Simulation summary

According to SCAN+rVV10, Ga4BSbAs4 (space group No. 44) (remark: doubtful: it includes the strain energy of another functional's geometry) has a formation energy from the elements of -0.1 eV per atom.
According to MACE-MPA-0 (machine-learned potential), AgPd4NiSn2 (space group No. 38) has a bulk modulus B of 123 GPa.
According to PBEsol, Sr4Ca4Mg3Ag (space group No. 1) (1 GPa) (remark: doubtful: the cells may differ in a second way, such as a distortion that only some of them made, so their differences needn't come from the stated change) has a cell volume per atom of 35 A^3/atom.
According to r²SCAN+D3(BJ), γ-gallium monoselenide (uniaxial strain ∥ [1-100]: +2.4%) has a cell volume per atom of 25 A^3/atom. When unstrained GaSe (P63/mmc) is measured, the volume is 24.24 Å³/atom (diffraction).
According to PBEsol, Mn2CoPt2Ni (space group No. 99) (remark: not the ground state) has a C13 of 176.6 GPa, a C33 of 252.4 GPa, a C44 of 114.2 GPa, a maximum local spin moment of 3.651 μ_B, a νH of 0.320 and a longitudinal sound speed in the polycrystalline material of 4.793 km/s.
At the r2SCAN level, Rh4Co2In2BC (space group I4/mmm) shows a near-Fermi-level density of states (DOS, window half-width ≈ 0.2 eV) of 0.476 states/eV per atom, a spin polarization near EF of -17.83 % and a maximum local spin moment of 1.349 μ_B.
At the r2SCAN level, Ag2Cr3TaS8 (space group No. 166) (two-up, one-down spin sequence) shows a net magnetization of 0.2 μB/atom.
According to TM, B-ditantalum pentoxide (space group No. 15) (uniaxial strain ∥ [100]: +0.75%) has an E(ε) − E(0) of 0.459 meV atom⁻¹ and a uniaxial tensile stress (negative in compression) of 1.838 GPa.
According to LDA, antimony selenide iodide (space group No. 62) (+2.25% biaxial strain parallel to (001)) has an E(ε) − E(0) of 3.976 meV atom⁻¹ and a ⟨σ∥⟩ (tension positive) of 0.959 GPa.
At the EAM (force field) level, Pt2Cu3Al5 (space group No. 123) (uniaxial strain ∥ [110]: +3.6%) (remark: doubtful: it relaxed to a cell whose proportions differ from the given one's by over 8%) shows an E(ε) − E(0) of 6.421 meV atom⁻¹ and a uniaxial tensile stress (negative in compression) of 4.069 GPa.
At the WC level, RbCrI3 (space group No. 12) (FM ordering) shows a net magnetization of 0.8 μB/atom.
According to PBEsol+SOC, CrNiF6 (space group No. 148) has a maximum local spin moment of 1.879 μ_B and a magnitude of the largest atomic orbital magnetic moment of 0.169 μ_B.
According to WC, Ag2C3S3 (space group P-1) (remark: doubtful: it includes the strain energy of another functional's geometry) has a formation energy from the elements of 0.1 eV per atom.
According to GAM, NbNi4Co (space group No. 216) has a cell volume per atom of 12 A^3/atom.
According to r²SCAN+D3(BJ), CdN3 (space group No. 14) (12 GPa) has a cell volume per atom of 12 A^3/atom.
At the SevenNet-0 (machine-learned potential) level, CrTi2NbN4 (space group No. 160) shows a formation energy from the elements of -1.2 eV per atom.